Computed values

Task: estimate the PBE0 result for InTe in P-6m2 (-0.75% biaxial strain in the (0001) plane).
Answer: calculated electronic band gap 1.62 eV
Measurements on unstrained InTe (I4/mcm) find a band gap of 0.22 eV (polycrystal, optical absorption).

Q: What does r2SCAN+rVV10 give for SnWTe4 in P-6m2 (+3% biaxial strain in the (0001) plane, other dimensions held)?
A: The calculated electronic band gap is 0.00 eV.

Q: What does LDA+U give for ZnSnO3 (zinc tin trioxide) in #155?
A: The calculated electronic band gap is 1.59 eV.
In the lab, ZnSnO3 (phase not stated) shows a band gap of 3.5 eV (1e+20 carriers per cm³).

Task: estimate the GW (G₀W₀@PBEsol) result for FeSi-type RuSi in P213 (remark: doubtful: the step to a band edge, which was taken from another method's bands, may not hold here).
Answer: calculated electronic band gap 0.37 eV
Experimentally, it has a band gap of 0.26 eV (electrical transport).

Task: estimate the DFT (PBEsol) result for HfZrO4 (hafnium zirconate) in #50.
Answer: calculated electronic band gap 4.19 eV

Task: estimate the HSE03 result for GeO2 (germanium(IV) oxide) in #181.
Answer: calculated electronic band gap 5.01 eV
As measured, GeO2 (rutile, P42/mnm) has a band gap of 4.68 eV (10 K, optical absorption).

Q: What does HSE06@PBE give for alpha-gallium sesquioxide (+2.4% (0001) biaxial strain)?
A: The calculated electronic band gap is 4.00 eV.
Experiment gives unstrained Ga2O3 (α, corundum, R-3c) a band gap of 5.1 eV.

Task: estimate the HSE06@PBE result for HfSiO4 (hafnium(IV) silicate) in #3.
Answer: calculated electronic band gap 6.33 eV
Measurements on HfSiO4 (amorphous) find a band gap of 6.0 eV.

Task: estimate the DFT (PBE) result for HfZr3O8 in I-42m (+1.5% uniaxial strain along [001], other dimensions held).
Answer: calculated electronic band gap 4.18 eV

Task: estimate the MS2 result for MoNbS2Se2 in #187 (+1.5% (0001) biaxial strain).
Answer: calculated electronic band gap 0.00 eV

Q: What does RPBE give for Al2Cu5Ag in #38?
A: The calculated electronic band gap is 0.00 eV.

Task: estimate the GW (G₀W₀@PBE) result for Sn2GeSiO8 in Pm (+1% biaxial strain in the (001) plane).
Answer: calculated electronic band gap 2.65 eV

Q: What does hybrid DFT (HSE06) give for TaIrTe4 in Pmn21 (+2% biaxial strain in the (001) plane)?
A: The calculated electronic band gap is 0.00 eV.

Task: estimate the HSE06@PBE result for Ga2B2N3As in Pmm2 (at 4 GPa).
Answer: calculated electronic band gap 1.85 eV

Task: estimate the PBE+D3(BJ) result for a free-standing 2D crystal of BP (boron monophosphide).
Answer: calculated electronic band gap 0.89 eV

Q: What does PBE+D3(BJ) give for trigonal elemental selenium in #154 (-1.5% axial strain in the [1-100] direction)?
A: The calculated electronic band gap is 0.41 eV.
Measurements on unstrained Se (hexagonal, P3121) find a band gap of 1.74 eV (300 K).

Q: What does PBE0 give for WMo3Se8 in #25 (-0.75% (010) biaxial strain)?
A: The calculated electronic band gap is 1.97 eV.

Q: What does hybrid DFT (HSE06) give for hexagonal-diamond germanium in #194?
A: The calculated electronic band gap is 0.28 eV.

Q: What does DFT-LDA give for W2MoO9 in Cmmm (-2.25% biaxial strain in the (001) plane)?
A: The calculated electronic band gap is 0.24 eV.

Q: What does DFT-LDA give for RbF in Fm-3m (+2% uniaxial strain along [110])?
A: The calculated electronic band gap is 5.64 eV.
When unstrained RbF (rock salt, Fm-3m) is measured, the band gap is 10.3 eV (mostly low-temperature values).

Task: estimate the GW (G₀W₀@PBE) result for CdSrF4 in #123.
Answer: calculated electronic band gap 6.97 eV

Q: What does PBE+D3(BJ) give for MoSeTe in #187 (-1% (0001) biaxial strain)?
A: The calculated electronic band gap is 0.45 eV.

Task: estimate the hybrid DFT (HSE06) result for AgTlTe in Pnma.
Answer: calculated electronic band gap 1.10 eV

Task: estimate the hybrid DFT (HSE06) result for K2SrC2O6 in R-3m (on the lattice of K2CaC2O6).
Answer: calculated electronic band gap 5.99 eV

Q: What does WC give for Si2CGe in #156 (-1.2% axial strain in the [0001] direction)?
A: The calculated electronic band gap is 0.00 eV.

Task: estimate the DFT (PBEsol) result for SnZrPb2O6 in #38 (same cell size and shape as Pb2TiSnO6).
Answer: calculated electronic band gap 2.34 eV

Q: What does DFT-LDA give for InGaMgO4 in R3m?
A: The calculated electronic band gap is 2.04 eV.

Task: estimate the hybrid DFT (HSE06) result for MoHfO5 in #6 (pressure: 2.5 GPa).
Answer: calculated electronic band gap 2.40 eV

Task: estimate the DFT (PBEsol) result for Bi2Se in #164 (-2.4% (10-10) biaxial strain).
Answer: calculated electronic band gap 0.00 eV

Task: estimate the DFT (r2SCAN) result for wurtzite carborundum (initial structure: wurtzite).
Answer: calculated electronic band gap 2.66 eV
As measured, SiC (P63mc) has a band gap of 3.2 eV (2H).

Q: What does DFT (PBEsol) give for 4H-germanium carbide in #186 (+2% (0001) biaxial strain)?
A: The calculated electronic band gap is 1.89 eV.

Task: estimate the MS2 result for KLiHI in P4mm (+3% biaxial strain in the (100) plane).
Answer: calculated electronic band gap 4.15 eV